EAM (force field) gives TiMoCoAl (space group Pmmm) (remark: doubtful: it relaxed to a cell whose proportions differ from the given one's by over 8%; without LO-TO splitting) a highest zone-center phonon frequency of 303 cm-1.

GFN1-xTB (tight binding) predicts that CuPt-ordered GaAlAs2 (-1.5% axial strain in the [0001] direction) (remark: without LO-TO splitting) has a highest zone-center phonon frequency of 331 cm-1.

PET-OMat-S (machine-learned potential) predicts that Al2 Cu3 Ir3 (space group R-3m, rhombohedral) (remark: without LO-TO splitting) has a highest zone-center phonon frequency of 318 cm-1.

DFT (PBEsol) gives Li1 Nb1 O3 (space group R-3c, rhombohedral) (remark: without LO-TO splitting) a highest zone-center phonon frequency of 801 cm-1. Experimentally, Li1 Nb1 O3 (R-3) has a highest zone-centre phonon of 738 cm⁻¹ (powder, Raman scattering).

DFT (PBE) predicts that wurtzite InP (space group P63mc, hexagonal) (applied [11-20]–[1-100] shear of +6.75%) (remark: without LO-TO splitting) has a highest zone-center phonon frequency of 313 cm-1. As measured, unstrained InP (zincblende, F-43m) has a highest zone-centre phonon of 308.2 cm⁻¹ (4.2 K, quoted from earlier work).

PET-OMAD-S+D3(BJ) (machine-learned potential) predicts that Ca1 Cl4 Mg1 (space group C2/m, monoclinic) (+1% axial strain in the [010] direction) (remark: without LO-TO splitting) has a highest zone-center phonon frequency of 322 cm-1.

r2SCAN meta-GGA gives Cd5 S2 Se1 Te2 (space group R3m, rhombohedral) (-2.25% strain along the [0001] axis, no transverse cell relaxation) (remark: without LO-TO splitting) a highest zone-center phonon frequency of 290 cm-1.

PET-OMat-S+D3(BJ) (machine-learned potential) predicts that cubic perovskite CaTiO3 (remark: without LO-TO splitting) has a highest zone-center phonon frequency of 584 cm-1.

r2SCAN meta-GGA predicts that AlB2-type HfB2 (space group P6/mmm, hexagonal) (remark: without LO-TO splitting) has a highest zone-center phonon frequency of 816 cm-1.

GFN1-xTB (tight binding) predicts that a sheet of Mo2 S1 Se3 (remark: without LO-TO splitting) has a highest zone-center phonon frequency of 356 cm-1.

MACE-MPA-0 (machine-learned potential) gives O4 Si1 Sn1 (space group F-43m, cubic) (remark: without LO-TO splitting) a highest zone-center phonon frequency of 1032 cm-1.

PET-MAD-S 1.6 (machine-learned potential) predicts that Al1 Ga3 N3 P1 (space group P3m1, trigonal) (remark: without LO-TO splitting) has a highest zone-center phonon frequency of 748 cm-1.

MACE-MPA-0+D3(BJ) (machine-learned potential) predicts that brucite MgH2O2 (remark: without LO-TO splitting) has a highest zone-center phonon frequency of 3760 cm-1. In the lab, MgH2O2 (P-3m1) shows a highest zone-centre phonon of 3698 cm⁻¹ (brucite, A2u O-H stretch, IR-active).

r2SCAN meta-GGA gives rock-salt AgBr (space group Fm-3m) (+1% biaxial strain in the (111) plane) (remark: without LO-TO splitting) a highest zone-center phonon frequency of 82 cm-1. In experiments on unstrained AgBr (Fm-3m), the highest zone-centre phonon is 85 cm⁻¹ (25 K, far-infrared reflection).

DFT (PBEsol) predicts that C1 Mg1 Se1 Sn1 (space group R3m, rhombohedral) (remark: without LO-TO splitting) has a highest zone-center phonon frequency of 641 cm-1.

PET-OMAD-S (machine-learned potential) predicts that Ga3Al3NSb5 (space group Pmm2) (remark: without LO-TO splitting) has a highest zone-center phonon frequency of 353 cm-1.